InGa4PAs4 [R3m], at 3 GPa
functional: HSE06
lowest optical phonon at the zone centre (negative if imaginary): 39.46 cm⁻¹

Hf2CrN3 [Immm], -0.75% biaxial strain in the (001) plane
functional: HSE06
computed band gap: 0.0 eV

strontium zirconium trioxide [C2/m]
functional: r2SCAN+D3(BJ)-ATM
formation energy: -3.5 eV per atom
experimental value: SrZrO3 (Pnma): formation enthalpy -422.6 kcal/mol (298 K)

magnetite (Fe3O4) [Fd-3m], -1.5% uniaxial strain along [001]
functional: PBEsol
remark: doubtful
energy relative to the unstrained cell: 0.426 meV/atom
uniaxial stress, positive in tension: -1.114 GPa

LiMgHgSb [F-43m]
functional: SCAN+rVV10
remark: doubtful: the gap is so narrow that the bands may be inverted
mean electron effective mass: 0.11 electron masses

ScCl3 [Pm-3m]
functional: PBEsol
remark: without LO-TO splitting
highest zone-center phonon frequency: 256 cm⁻¹

CaF2 [Fm-3m], -1.5% uniaxial strain along [110]
functional: HSE06+BSE
binding energy of the lowest direct exciton: 1.309 eV
energy of the lowest bright exciton: 8.390 eV
refractive index at 589 nm with excitons: 1.574
experimental value: unstrained CaF2 (Fm-3m): exciton binding energy 1 eV (single crystal, from exciton peak to conduction band bottom, spectra accuracy about 0.6 eV, X-ray emission/quantum yield spectra), refractive index 1.41 (at 4000 nm)

PbHg3ZnS5 [R3m]
functional: r2SCAN
hole mass (harmonic mean over directions): 0.233 m_e

Mg2LaCu2 [I4/mmm]
functional: PET-OMat-S (machine-learned potential)
remark: without LO-TO splitting
highest zone-center phonon frequency: 288 cm⁻¹

Cd2Zn4SeS5 [P1]
functional: Stillinger-Weber (force field)
volume: 22 Å³ per atom

corundum-type diindium trisulfide
functional: EV93
computed smallest direct gap: 1.225 eV
experimental value: In2S3 (β, I41/amd): smallest direct gap 2.03 eV (300 K, optical)

MgZnS2 [I-42d]
functional: r2SCAN
density: 3.026 g/cm³
mean distance to the nearest neighbour: 2.370 Å
lattice constant a: 5.538 Å
lattice constant c: 11.01 Å
mean distance from S to its 4 nearest neighbours: 2.394 Å

Ag2CdSiSTe3 [Cm]
functional: TM
remark: doubtful
mean electron effective mass: 0.17 electron masses

In3PAs2 [Imm2]
functional: GFN1-xTB (tight binding)
shear modulus (Hill average): 16.53 GPa
Young's modulus (Hill average): 45.25 GPa
Poisson's ratio (Hill average): 0.369
Vickers hardness (empirical estimate): 2.495 GPa
longitudinal speed of sound in a polycrystal: 3.881 km/s
transverse speed of sound in a polycrystal: 1.768 km/s

Pb3Sn2Se4Te [R3m], applied [0001]–[1-100] shear of +4.5%
functional: HISS
remark: doubtful: the cells may differ in a second way, such as a distortion that only some of them made, so their differences needn't come from the stated change
energy relative to the unstrained cell: 3.783 meV/atom
shear stress: 1.437 GPa

Nb2In [I4/mmm]
functional: HISS
density of states within about 0.2 eV of the Fermi level: 0.497 states/eV per atom
mean Fermi velocity: 5.195 10⁵ m/s

As2ZrO5 [Cmc21]
functional: HSE06
computed band gap: 3.9 eV

silver thioaluminate [P3m1], -0.75% biaxial strain parallel to (11-20)
functional: LDA
computed band gap: 1.6 eV
experimental value: unstrained AgAlS2 (I-42d): band gap 3.13 eV (single crystal, room-temperature gap)

InBiO4 [Cmmm], +1.5% biaxial strain in the (001) plane
functional: PBEsol
lowest optical phonon at the zone centre (negative if imaginary): 73.12 cm⁻¹

LiCa4P3N6 [Im-3m], using the LiCa4B3N6 cell parameters
functional: r2SCAN
remark: without LO-TO splitting
highest zone-center phonon frequency: 1265 cm⁻¹

2H-WS2 [P63/mmc], at 2 GPa
functional: PBE0-1/3
computed band gap: 2.4 eV
experimental value: WS2 (2H, P63/mmc) at ambient pressure: band gap 1.4 eV (bulk, indirect)

BeCuGaTe3 [Cm]
functional: r2SCAN
remark: doubtful
hole mass (harmonic mean over directions): 0.273 m_e

Hf2N2S [P-3m1]
functional: PBE0
computed smallest direct gap: 3.721 eV

CdHg2ZnTe2S2 [Cm]
functional: MACE-MPA-0 (machine-learned potential)
formation energy: -0.3 eV per atom